Simulation summary

Task: estimate the PET-MAD-S 1.6 (machine-learned potential) result for AlIn3NSb3 in R3m (+2.4% biaxial strain in the (0001) plane).
Answer: volume 28 Å³/atom

Q: What does GGA-PBE give for rhombohedral yttrium indium oxide in R32, no. 155?
A: The calculated band gap is 2.7 eV.
Measurements on YInO3 (P63cm) find a band gap of 3.8 eV (powder, diffuse reflectance edge).

Task: estimate the GGA-PBE result for rhombohedral InAlNSb in R3m, no. 160 (+2% biaxial strain parallel to (0001)) (remark: doubtful).
Answer: mean Fermi velocity 4.163 10⁵ m/s

Q: What does rev-vdW-DF2 give for hexagonal NbWTe4 in P-6m2, no. 187 (-3% biaxial strain in (0001), no Poisson relaxation)?
A: The mean distance to the nearest neighbour is 2.758 Å, the shortest distance from W to its first shell of neighbours is 2.735 Å and the longest distance from W to its first shell of neighbours is 2.735 Å.

Task: estimate the GGA-PBEsol result for tetragonal Ba2TiSnO6 in P4/mmm, no. 123 (-1.5% biaxial strain parallel to (001)).
Answer: volume 13 Å³/atom

Task: estimate the r²SCAN result for trigonal MoSiC2 in P3m1, no. 156 (-1.5% biaxial strain parallel to (0001)).
Answer: volume 11 Å³/atom

Q: What does DFT-LDA give for rhombohedral Mg2AsBr in R-3m, no. 166 (+1% biaxial strain in (10-10), no Poisson relaxation)?
A: The calculated band gap is 0.4 eV.

Q: What does rev-vdW-DF2 give for orthorhombic PHF2 in P2_12_12_1, no. 19 (remark: doubtful)?
A: The hole mass (harmonic mean over directions) is 1.569 m_e.

Q: What does GGA-PBEsol give for trigonal Y2InN3 in P-3m1, no. 164 (at 10 GPa)?
A: The shear modulus (Hill average) is 115.8 GPa, the Young's modulus (Hill average) is 294.4 GPa, the elastic constant C11 is 388.9 GPa, the elastic constant C12 is 136.1 GPa and the elastic constant C13 is 132.9 GPa.

Q: What does r²SCAN give for orthorhombic sodium antimonide in Pmm2, no. 25?
A: The volume is 28 Å³/atom.
Experiment gives Na3Sb (P63/mmc) a volume of 29.48 Å³/atom (diffraction).

Task: estimate the GGA-PBE result for orthorhombic GeOHCl in Pmm2, no. 25.
Answer: calculated band gap 1.6 eV

Task: estimate the HSE06@PBE result for monoclinic AlGaPSb in Pm, no. 6 (at the lattice parameters of AlGaPAs).
Answer: calculated smallest direct gap 0.889 eV

Q: What does GGA-PBEsol give for rhombohedral LiZn in R-3m, no. 166?
A: The lattice constant a is 2.699 Å, the lattice constant c is 13.62 Å, the density is 4.194 g/cm³ and the mean distance to the nearest neighbour is 2.699 Å.

Task: estimate the GGA-PBEsol result for half-Heusler TiNiSi (at the lattice parameters of VNiSi).
Answer: largest spin moment on one atom 0.000 μB

Q: What does r²SCAN give for orthorhombic niobium pentoxide in Pmmn, no. 59?
A: The mean electron mass is 0.68 m_e.
Experiment gives Nb2O5 (phase not stated) an electron mass of 3 m_e (density-of-states).

Task: estimate the GGA-PBE result for monoclinic Ge3Si3N8 in Pm, no. 6 (-3% biaxial strain parallel to (001)).
Answer: longest distance from Si to its first shell of neighbours 1.761 Å and strain normal to the (001) plane 2.312 %